Calculated properties

TbNi(SO4)(OH)3 in Pnma by r2SCAN+U -> cell volume per atom 10 Å³ per atom; vs experimental value: volume 10.14 Å³/atom (223 K, diffraction)
monoclinic Be2 Cs1 F8 Tl1 in C2/m, No. 12 by r2SCAN -> number of electrons in occupied 2p states per F atom 5.6, occupied F 2p band centre relative to the VBM -1.80 eV
VWSe2S2 in P-6m2 by r2SCAN + spin-orbit coupling -> magnetocrystalline anisotropy constant -0.72 MJ/m³, E_MCA -0.51 meV per magnetic atom, spin magnetization 0.10 T
orthorhombic Hf2 N4 Y1 Zr1 in Imma, No. 74 by r2SCAN -> position of the reflectivity dip 420 nm, reflectivity at the dip 7 %
orthorhombic Sc2 Se3 Y1 in Immm, No. 71 by r2SCAN -> mean Bader atomic volume of yttrium 15.6 Å³, mean Bader atomic volume of scandium 11.9 Å³, mean Bader atomic volume of selenium 30.1 Å³
BaSrCu3CmO7 in Pmm2 by r2SCAN+U -> per-atom curium 5f orbital population (occupied states) 7.0, band center ε_5f − EF of occupied Cm states -1.60 eV, number of electrons in occupied 2p states per O atom 5.1, O 2p-band center vs. EF (occupied states) -2.73 eV
rhombohedral Hf3 Mg1 Rh4 in R-3m, No. 166 by r2SCAN -> E_form -0.9 eV atom⁻¹
tetragonal La2 P4 Pd1 Rh3 in P-4m2, No. 115 by r2SCAN -> DOS at EF 0.48 per eV per atom
trigonal Hf1 La1 Nb1 O6 in P-31c, No. 163 by r2SCAN -> minimum niobium–oxygen bond distance d_min 1.99 Å, minimum hafnium–oxygen bond distance d_min 2.08 Å, minimum lanthanum–oxygen bond distance d_min 2.46 Å
triclinic C20H20S2 in P-1, No. 2 by r2SCAN+rVV10 -> cell volume per atom 9 Å³ per atom; vs experimental value: volume 10.03 Å³/atom (300 K, diffraction)
trigonal Cu1 K1 O8 Re2 in P-3, No. 147 by r2SCAN -> electron effective mass 3.40 m₀
monoclinic B2 Mn1 O16 S4 in P21/c, No. 14 by HSE06 -> calculated minimum vertical gap between the valence and conduction bands 6.81 eV